| Crystal | Space group | System | Method | Remark | Result | experiment |
|---|---|---|---|---|---|---|
| trigonal Sn4VTe10 | P-3m1 | - | HISS | - | largest spin moment on one atom 2.262 μB | - |
| VS2 | Pa-3 | spins parallel | DFT (PBEsol) | - | largest spin moment on one atom 2.372 μB | - |
| rhombohedral ZrMnY2S6 | R3 | +1.6% (10-10) biaxial strain | DFT-LDA | - | largest spin moment on one atom 4.324 μB | - |
| trigonal GaNiKF6 | P312 | magnetic ordering: 120° spiral | DFT (PBEsol) | - | largest spin moment on one atom 1.667 μB; energy relative to the parallel start -1.226 meV per Ni atom | - |
| monoclinic C16H24Cl4CuN2 | C2 | - | N12 | - | largest spin moment on one atom 0.453 μB | - |
| monoclinic Cu2USr2S5 | C2/m | strained +4.5% in shear between [001] and [010] | optPBE-vdW | - | largest spin moment on one atom 1.977 μB | - |
| orthorhombic CrTlO2Cl2 | Pmm2 | (001)-layered antiferromagnetic order | HSE06 hybrid DFT | - | largest spin moment on one atom 2.671 μB | - |
| triclinic NbMnCdZnO6 | P1 | (100)-layered antiferromagnetic order | r2SCAN+rVV10 | - | largest spin moment on one atom 3.376 μB | - |
| monoclinic Mn2Mg2S3Se | C2/m | - | r2SCAN meta-GGA | - | largest spin moment on one atom 4.222 μB | - |
| NiB2SiO6 | R-3 | - | DFT (PBEsol) | - | largest spin moment on one atom 1.604 μB | - |
| tetragonal Ag2NiPd9 | P4/mmm | -1% (001) biaxial strain | r2SCAN meta-GGA | doubtful: the k-mesh, or the interpolation on it, may be too coarse | largest spin moment on one atom 1.063 μB | - |
| monoclinic Fe2Sr2NaN3 | C2/c | -3% uniaxial deformation along [100] | r2SCAN meta-GGA | - | largest spin moment on one atom 2.707 μB; energy relative to the unstrained cell 2.620 meV/atom; uniaxial stress, positive in tension -1.570 GPa | - |
| tetragonal CoIrTi4 | P4/mmm | strained +2.4% in shear between [100] and [001] | DFT (PBEsol) | doubtful | largest spin moment on one atom 0.296 μB | - |
| trigonal PtPdMnO6 | P-31c | (0001)-layered antiferromagnetic order | r2SCAN+rVV10 | - | largest spin moment on one atom 2.912 μB; energy relative to the ferromagnetic start 0.94 meV per Mn atom | - |
| rhombohedral GaCrB2O6 | R-3 | - | AK13 | - | largest spin moment on one atom 2.956 μB | - |
| tetragonal NiPtCo3Ru5 | P4mm | - | DFT (PBEsol) | - | largest spin moment on one atom 0.803 μB | - |
| orthorhombic H4CuO2Cl2 | Pmna | at a pressure of 7.5 GPa | PBEsol+D3(BJ) | - | largest spin moment on one atom 0.599 μB | - |
| monoclinic BiMn2Na3O6 | C2 | - | r2SCAN meta-GGA | - | largest spin moment on one atom 3.666 μB | - |
| monoclinic WMnPb2O6 | C2/m | uud state | DFT-LDA | - | largest spin moment on one atom 4.077 μB; energy relative to the parallel start -16.31 meV per Mn atom | - |
| orthorhombic MnSeO4 | Cmcm | -2.25% (001) biaxial strain | DFT-LDA | - | largest spin moment on one atom 4.334 μB | unstrained MnSeO4 (α, NiSO4 type, Cmcm): ordered moment 4.76 μB (for Mn, 5 K, neutron diffraction) |
| orthorhombic VK2Cl3F | Immm | (001)-layered antiferromagnetic order | optB88-vdW | - | largest spin moment on one atom 2.698 μB; energy relative to the ferromagnetic start -1.15 meV per V atom | - |
| monoclinic SnVTeS2Se | Cm | - | HSE03 | - | largest spin moment on one atom 1.571 μB | - |
| CsRbVF2Br4 | I-4m2 | - | DD-r2SCANH | - | largest spin moment on one atom 1.016 μB | - |
| rhombohedral RhCaF6 | R-3 | - | r2SCAN meta-GGA | - | largest spin moment on one atom 0.749 μB | - |
| KUO3 | Pm-3m | - | DFT (PBEsol) | - | largest spin moment on one atom 0.841 μB | ordered moment 0.2 μB (for U, roughly, at a low temperature, by neutron diffraction, on a powder) |
| monoclinic Ge2MnSe4 | C2/m | magnetic ordering: 120° spiral | DFT (PBEsol) | - | largest spin moment on one atom 3.191 μB | - |
| SmBi2O4Cl | P4/mmm | - | LDA+U+SOC | - | largest spin moment on one atom 4.882 μB; largest orbital moment on one atom, in size 1.821 μB | - |
| tetragonal GaInNd2 | P4/mmm | - | PBEsol+SOC | - | largest spin moment on one atom 3.143 μB; largest orbital moment on one atom, in size 1.855 μB | - |
| MnAg3Se4 | I-42m | spins alternating (101) planes | HSE06 hybrid DFT | - | largest spin moment on one atom 3.477 μB | - |
| monoclinic CuGeF4 | C2/c | in the MnGeF4 lattice | r2SCAN meta-GGA | - | largest spin moment on one atom 0.747 μB | - |
| orthorhombic MnZn3O4 | Pmmm | - | HISS | - | largest spin moment on one atom 4.425 μB | - |
| trigonal NbIrLaO6 | P-31c | - | MS-B86bl | - | largest spin moment on one atom 0.634 μB | - |